Simulation summary

- MgPd2Cu (P4/mmm), Co substituting for Pd, 1 in 16: r²SCAN substitution energy E_sub 1.5 eV
- Fe2 Ge1 Mn1 (F4̄3m, no. 216): r²SCAN net magnetic moment μ 2.1 μ_B/atom; vs experimental value: Fe2 Ge1 Mn1 (alloy, P63/mmc): saturation moment per atom = 1.275 μB (10 K, SQUID magnetometry up to 5 T)
- La3 Pt2 Si4 (C2/m, no. 12), point defect V(La)⁰ (site 2 of 2), 27-atom supercell, referenced to the pure elements: HSE06 (remark: doubtful: it includes the strain energy of another functional's geometry) E_f 5.1 eV
- NiZrP2 (P4/nmm): AM05 (remark: doubtful: it includes the strain energy of another functional's geometry) formation enthalpy -1.1 eV per atom
- F4 Fr5 H1 (I4/m, no. 87): HSE06 calculated VBM–CBM gap 3.8 eV
- In2AlN2P (Imm2), (010) surface, 10.0 Å film: HSE06 work function φ 3.7 eV
- Cr2FeGaN (P4/mmm): HSE12s largest atomic spin magnetic moment 3.209 μB
- (1 0 0)-oriented Ba1 Ga1 Pt1 surface (P4/nmm, no. 129), d_slab = 4.6 Å: PBEsol work function φ 2.6 eV
- AuCuIn (I4/mmm): vdW-DF-cx density of states N(E) averaged over approximately EF ± 0.2 eV 0.330 states/eV per atom
- (1 0 1)-oriented scheelite strontium tungstate surface, d_slab = 4.9 Å: r²SCAN ionization potential 7.2 eV
- Mg2 Mn1 O6 Pb1 (R3, no. 146), point defect V(Mg)⁰ (site 2 of 2), simulation box of 40 atoms: PBEsol net magnetic moment of the simulation cell (spin only) 10 μB, largest atomic spin magnetic moment 2.279 μB
- Hg2 Mg1 Te3 (P3m1, no. 156), point defect Bi(Te) (site 3 of 6), 1 out of 18: rVV10 (remark: doubtful) net magnetic moment of the simulation cell (spin only) 0.194 μB, largest atomic spin magnetic moment 0.026 μB
- Ba1 Pt4 Si4, thin film exposing the (100) face, ~13 Å thick, indexed on the ordered crystal's axes: HISS+SOC density of states N(E) averaged over approximately EF ± 0.2 eV 0.260 states/eV per atom
- Hf2GaC (R-3m): PBEsol bulk modulus K 147 GPa
- CsRbHOCl (Cm), (010) surface, 10.8 Å film: r2SCAN+D4 ionization potential 4.1 eV
- Mo3 S10 Ta2, point defect Mo(Ta)⁰ (site 2 of 2) in a sheet, 30-atom supercell, referenced to the pure elements: r²SCAN E_f 0.7 eV
- ordered TaMoSe₂.₅Te₁.₅ (P3m1, no. 156), point defect Taᵢ⁰, 36-atom supercell, referenced to the pure elements: mBEEF (remark: doubtful: it includes the strain energy of another functional's geometry) E_f 1.9 eV
- (1 0 0)-oriented Ag2 Cd1 Ge1 S4 surface (I4̄2m, no. 121), d_slab = 11.2 Å: HSE06 calculated smallest valence-to-conduction band gap at the same k-point 2.081 eV; vs experimental value: bulk Ag2 Cd1 Ge1 S4 (Pna21): optical gap = 2.32 eV (at an unstated temperature, by diffuse reflectance spectroscopy)
- (1 1 0)-oriented Cu1 Ru1 Zn2 surface (Fm3̄m, no. 225), d_slab = 6.2 Å: r²SCAN work function φ 4.8 eV
- ordered Sn₀.₂Ge₀.₈S₀.₄Te₀.₆ (Cm, no. 8), point defect Se(S) (3-fold site), 1 out of 6: HSEsol (remark: doubtful: the cells may differ in a second way, such as a distortion that only some of them made, so their differences needn't come from the stated change) calculated widest band gap in the vicinity of the Fermi level 0.808 eV, calculated electronic gap between occupied and empty levels 0.808 eV
- RhCo, (110) film, about 9 Å thick ({100} on the underlying cubic axes), with Nb for the outermost Co: HISS (remark: doubtful) work function φ 4.9 eV
- Ir2 Rh1 W1 (Amm2, no. 38), point defect V(W)⁰ (site 1 of 2), simulation box of 32 atoms: vdW-DF-C09 density of states N(E) averaged over approximately EF ± 0.4 eV 0.625 states/eV per atom
- Bi3 Sc8 Sn1 (I4mm, no. 107): MACE-MPA-0 (machine-learned potential) GH 29.86 GPa, polycrystalline Young's modulus (Hill) 75.97 GPa, highest Γ-point phonon frequency of the simulation cell 200.6 cm⁻¹, ΔE_mix vs. P4/nmm Sc₂Sn and P4/nmm Sc₂Bi -0.660 meV/atom, polycrystalline Poisson's ratio ν (Hill average) 0.272, longitudinal sound velocity vl (polycrystalline) 3.909 km/s
- ordered Ge₀.₇₅Si₀.₂₅ (C2, no. 5), point defect V(Ge)⁰ (site 3 of 5), 24-atom supercell, Ge-rich conditions: PBEsol E_f 2.1 eV